Simulation summary

| compound | symmetry | case | experimental value | functional | remark | result |
|---|---|---|---|---|---|---|
| BaCo2As2 | I4/mmm | - | band gap = 0 eV (a metal, no gap) | GGA-PBEsol | - | calculated band gap 0.0 eV |
| orthorhombic CoCuSi2 | Pmn2_1, No. 31 | - | - | DFT-LDA | doubtful: it includes the strain energy of another functional's geometry | formation energy -0.3 eV/atom |
| orthorhombic Hf2CN (0 1 0) | Pmmn, No. 59 | 9.2 Å slab | - | r²SCAN | - | density of states within about 0.2 eV of the Fermi level 0.111 states/eV per atom |
| monoclinic ZnSnAsP | Cc, No. 9 | - | - | GGA-PBEsol | - | shear modulus (Hill average) 36.57 GPa; Young's modulus (Hill average) 92.78 GPa; Poisson's ratio (Hill average) 0.269; longitudinal speed of sound in a polycrystal 4.759 km/s; transverse speed of sound in a polycrystal 2.677 km/s; elastic Debye temperature 309.2 K |